- orthorhombic K₂NaInSb₂ [Cmce, no. 64], neutral Sb-site vacancy (V_Sb) (9-fold site), 24-atom cell: HSE06 theoretical widest band gap in the vicinity of the Fermi level 0.396 eV, theoretical gap between the highest occupied and lowest unoccupied levels 0.279 eV, total magnetization of the cell 1 μ_B, highest spin magnetic moment among all atomic sites 0.104 μ_B
- 1T-PtS2 [P-3m1]: r2SCANh theoretical widest band gap in the vicinity of the Fermi level 1.193 eV, theoretical gap between the highest occupied and lowest unoccupied levels 1.193 eV; vs experiment: band gap 0.7 eV (powder, quoted from Hulliger)
- hexagonal LaH₃O₃, neutral Li interstitial defect (Liᵢ), 28-atom cell: r2SCANh theoretical widest band gap in the vicinity of the Fermi level 3.642 eV, theoretical gap between the highest occupied and lowest unoccupied levels 1.081 eV, total magnetization of the cell 1 μ_B, highest spin magnetic moment among all atomic sites 0.027 μ_B
- CaV2O6 [C2/m]: r2SCAN+SOC theoretical widest band gap in the vicinity of the Fermi level 3.195 eV, theoretical gap between the highest occupied and lowest unoccupied levels 3.195 eV
- cubic TiPdPb [F4̄3m, no. 216], Al incorporated on the Pb sublattice (Al_Pb), 1 in 8: PBEsol (remark: doubtful) theoretical widest band gap in the vicinity of the Fermi level 0.387 eV
- monoclinic NaBiHf₂O₆ [C2/m, no. 12]: HSE06 theoretical widest band gap in the vicinity of the Fermi level 4.327 eV, theoretical gap between the highest occupied and lowest unoccupied levels 4.327 eV
- monoclinic Al₈PAs₃Sb₄ [Pm, no. 6], Sn incorporated on the Al sublattice (Sn_Al) (site 7 of 8), 1 in 16: r2SCAN+D3(BJ)-ATM theoretical widest band gap in the vicinity of the Fermi level 0.210 eV, theoretical gap between the highest occupied and lowest unoccupied levels 0.000 eV
- trigonal ordered Cd₀.₆₂₅Zn₀.₃₇₅S [P3m1, no. 156], neutral Cd-site vacancy (V_Cd) (site 4 of 5), 48-atom cell: r2SCAN theoretical widest band gap in the vicinity of the Fermi level 1.549 eV, theoretical gap between the highest occupied and lowest unoccupied levels 0.000 eV
- Ga4Al3P7 [Imm2]: DD-RSH-CAM+SOC theoretical widest band gap in the vicinity of the Fermi level 2.243 eV, theoretical gap between the highest occupied and lowest unoccupied levels 2.243 eV
- trigonal Sr₃Ti₂SnO₉ [P3̄m1, no. 164], Hf incorporated on the Ti sublattice (Hf_Ti), 1 in 4: DD-r2SCANH theoretical widest band gap in the vicinity of the Fermi level 4.825 eV, theoretical gap between the highest occupied and lowest unoccupied levels 4.825 eV
- InTe [C2/m]: rVV10 theoretical widest band gap in the vicinity of the Fermi level 0.347 eV, theoretical gap between the highest occupied and lowest unoccupied levels 0.347 eV; vs experiment: InTe (I4/mcm): band gap 0.22 eV (polycrystal, optical absorption)
- cubic potassium tantalum oxide, S incorporated on the O sublattice (S_O), 8.33% S: WC theoretical widest band gap in the vicinity of the Fermi level 1.958 eV, theoretical gap between the highest occupied and lowest unoccupied levels 1.958 eV; vs experiment: undoped KTaO3 (Pm-3m): band gap 3.6 eV (powder, diffuse reflectance absorption spectroscopy)